First-principles data

## CIN (space group P4/nmm), on the lattice of CBrN
r²SCAN+D3(BJ) results
calculated minimum vertical band gap: 4.688 eV

## Pt<sub>3</sub>RhIrLa (space group Imma)
SevenNet-l3i5 (machine-learned potential) results
average volume per atom: 18.7 Å^3/atom

## rutile tantalum(IV) oxide, -3.6% biaxial strain in the (110) plane
PET-MAD-S 1.6 (machine-learned potential) results
average volume per atom: 11.0 Å^3/atom
measured: unstrained TaO2 (I41/a): volume 11.31 Å³/atom (diffraction)

## ZrSr<sub>5</sub>BaO<sub>8</sub> (space group Immm)
rigid-ion Morse (force field) results
average volume per atom: 18.3 Å^3/atom

## Ga<sub>7</sub>P<sub>2</sub>N<sub>4</sub>Sb (space group R3m)
PET-MAD-S 1.6 (machine-learned potential) results
average volume per atom: 16.2 Å^3/atom

## Al<sub>2</sub>GaPdIr<sub>2</sub>Ti<sub>3</sub> (space group Amm2)
DFT (PBEsol) results
average volume per atom: 15.0 Å^3/atom

## SnHgN<sub>2</sub> (space group I-42d)
vdW-DF-C09 results
E<sub>form</sub>: 0.20 eV/atom

## CO<sub>2</sub> (carbon dioxide) (space group Fm-3m)
SevenNet-l3i5 (machine-learned potential) results
average volume per atom: 7.4 Å^3/atom
measured: CO2 (Pa-3): volume 14.82 Å³/atom (150 K, diffraction)

## Ta<sub>2</sub>Li<sub>2</sub>SeTe<sub>3</sub> (space group P3m1), at 1 GPa
TASK results
remark: doubtful
effective mass of electrons: 0.40 m_0

## La8Sb3As2S3 (space group C2/m), -0.5% uniaxial strain along [001]
DFT (PBEsol) results
average volume per atom: 29.0 Å^3/atom

## SnFeLaBaO<sub>6</sub> (space group Pc), on the lattice of SrLaFeSnO6
DFT (PBEsol) results
bulk modulus B<sub>0</sub>: 181 GPa

## Au5NiAs (space group P4/mmm)
HISS results
remark: doubtful: it relaxed to a cell whose proportions differ from the given one's by over 8%
D(E) averaged from about 0.2 eV below to about 0.2 eV above E<sub>F</sub>: 0.347 states/eV per atom
Hill shear modulus: 18.78 GPa
VRH Young's modulus: 53.54 GPa
C<sub>11</sub>: 147.6 GPa
C<sub>12</sub>: 93.48 GPa
C<sub>13</sub>: 115.6 GPa

## ZrV3 (space group P4/nmm)
MS1 results
average volume per atom: 15.9 Å^3/atom

## MnFe5CoGe (space group P2/m), +2% biaxial strain in the (100) plane
DFT (PBEsol) results
calculated band gap E<sub>g</sub>: 0.00 eV

## BiPbPO<sub>6</sub> (space group P312)
DFT (PBEsol) results
remark: doubtful
ε<sub>s</sub>: 22.9

## In<sub>2</sub>Sr<sub>3</sub>O<sub>4</sub>Te<sub>2</sub> (space group R-3m), at 6 GPa
OFR2 results
D(E) averaged from about 0.4 eV below to about 0.4 eV above E<sub>F</sub>: 0.278 states/eV per atom